According to PBEsol, the (100) Mg1 O3 Si1 surface (C2/m) (t_film = 20.7 Å) has an ionization potential of 6.54 eV.
According to PBE+D3(BJ), a Br dopant on a S site (Br_{S}) in Ga2 In2 S1 Se3 (P3m1) (1 of 4 replaced) (remark: doubtful: the moment doesn't fit the electron count, so bands are partly filled on this k-mesh) has a total magnetic moment per cell of 0.556 μB and a maximum atom-resolved spin moment of 0.032 μB.
At the PBE level, Zr₄InGa intermetallic (P6̄m2) shows a formation energy per atom of -0.34 eV per atom.
At the PBE level, the (11-20) surface of InGaS3 (R3c) (9.7 Å film) shows a mean nearest-neighbor separation of 2.353 angstrom, a slab thickness between the outermost nuclei of 9.528 angstrom and a minimum nearest-neighbour distance of 2.252 angstrom.
In the lab, MnCoGe (P63/mmc) shows a saturation moment per atom of 0.9267 μB (hexagonal Ni2In-type, literature measurement). According to PBEsol, hexagonal MnCoGe (P63/mmc) has a magnetization M of 1.02 Bohr magnetons per atom.
At the PBE level, the (112̄0) surface of gallium aluminum oxide (GaAlO₃) (R3c) (t_film = 9.8 Å) shows a conduction band minimum below the vacuum level of 4.88 eV.
According to PBE, the (010) surface of TaW intermetallic (Cmmm) (t_film = 9.2 Å) has a mean nearest-neighbor separation of 2.746 angstrom, a slab thickness between the outermost nuclei of 6.970 angstrom and a minimum nearest-neighbour distance of 2.698 angstrom.
As measured, PbO (P4/nmm) has a smallest direct gap of 2.84 eV (300 K, optical absorption). According to HSE06@PBE, α-PbO (P4/nmm) has a calculated smallest valence-to-conduction band gap at the same k-point of 3.234 eV.